Band gap: calculated and measured

epsilon-Ag3Sn. Calculations give 0.00 eV with r²SCAN, 0.00 eV with PBE+SOC, 0.00 eV with PBE, 0.00 eV with HSE06, 0.00 eV with HSE12s, 0.00 eV with LDA, 0.00 eV with AM05 and 0.00 eV with PBEsol. Experiment gives 0 eV (a metal, no gap).

layered perovskite Sr2Nb2O7 (Cmc21). Calculations give 2.62 eV with LDA, 2.70 eV with PBE, 5.00 eV with PBE0, 4.38 eV with GW (G0W0 from r2SCAN), 2.64 eV with PBEsol, 3.34 eV with LAK, 3.21 eV with r²SCAN and 3.21 eV with r2SCAN+rVV10. In the lab it is 3.9 eV (layered perovskite), 4.1 eV ((110) layered perovskite) and 4.0 eV (layered perovskite).

Ag2WO4 (Pnn2). Calculations give 1.95 eV with r²SCAN, 1.68 eV with PBE, 2.35 eV with HLE17, on the r2SCAN structure, 0.99 eV with LDA, 4.08 eV with PBE0, 4.37 eV with r2SCAN0, 1.14 eV with PBEsol and 3.33 eV with HSE06. Experiment gives 3.22 eV (optical gap, at an unstated temperature, on a commercial sample).

Mg2CoH5 (P4/nmm). Calculations give 0.38 eV with r2SCAN+rVV10, 1.32 eV with HSE06, 0.20 eV with PBE and 0.39 eV with r²SCAN. Measurements give 2.0 eV (empty Mg p-states to valence band edge, X-ray absorption and emission).

Nb5Se4 (I4/m). Calculations give 0.00 eV with HSE06, 0.00 eV with r²SCAN, 0.00 eV with SCAN+rVV10, 0.00 eV with BLYP, 0.00 eV with LDA, 0.00 eV with WC, 0.00 eV with SG4 and 0.00 eV with PBEsol. Experiment gives 0 eV (a metal, no gap).

gamma-glycine (C2H5O2N). Calculations give 5.70 eV with HLE17, 5.56 eV with r2SCAN+D4, 4.99 eV with PBEsol+D3(BJ), 5.55 eV with r2SCAN+D3(BJ), 5.06 eV with LDA, 6.94 eV with HSE06+D3, 4.85 eV with rVV10 and 6.87 eV with HSE06. Measurements give 4.86 eV (optical gap, UV-vis transmission).

LaNiC2 (Amm2). Calculations give 0.00 eV with LDA, 0.00 eV with PBE, 0.00 eV with revTPSS, 0.00 eV with r²SCAN, 0.00 eV with r2SCAN+rVV10, 0.00 eV with PBEsol, 0.00 eV with vdW-DF-C09 and 0.00 eV with HSE06. Experiment gives 0 eV (a metal, no gap).

inverse perovskite Ba3GeO (Pnma). Calculations give 0.36 eV with sX-LDA, 0.51 eV with r²SCAN, 0.68 eV with GW (G0W0 from r2SCAN), 0.33 eV with PBE, 0.44 eV with r2SCAN+rVV10, 0.62 eV with HSE06, 0.22 eV with PBEsol and 0.84 eV with r2SCANh. Measurements give 0.58 eV (orthorhombic inverse perovskite, ceramic, 300 K, diffuse reflectance).

CuV2S4 (Fd-3m). Calculations give 0.00 eV with PBE, 0.00 eV with LDA, 0.00 eV with r²SCAN, 0.00 eV with PBE0, 0.00 eV with AM05, 0.00 eV with r2SCANh, 0.00 eV with PBEsol and 0.00 eV with HSE06. Experiment gives 0 eV (spinel, a metal, no gap).

Sr2GaSbO6 (I4/m). Calculations give 1.37 eV with WC, 2.25 eV with r2SCAN+U, 1.50 eV with LDA, 1.88 eV with EV93, 1.35 eV with PBE, 3.96 eV with PBE0, 3.24 eV with HSE06 and 1.56 eV with PBEsol. In the lab it is 3.83 eV (B-site ordered tetragonal double perovskite, powder, 300 K, diffuse reflectance) and 3.52 eV (powder, 295 K, diffuse reflectance).

CsBe2(BO3)F2 (R32). Calculations give 7.82 eV with HSE06, 9.64 eV with GW (G0W0 from r2SCAN), 8.70 eV with GW (G0W0 from PBE), 7.92 eV with HSE06@PBE, 6.67 eV with r²SCAN, 6.06 eV with PBEsol, 9.43 eV with mBJ and 5.67 eV with LDA. Measurements give 8.23 eV (optical gap, UV absorption edge).

CeCoSi3 (I4mm). Calculations give 0.00 eV with PBEsol and 0.00 eV with r²SCAN. Measurements give 0 eV (BaNiSn3 type, a metal, no gap).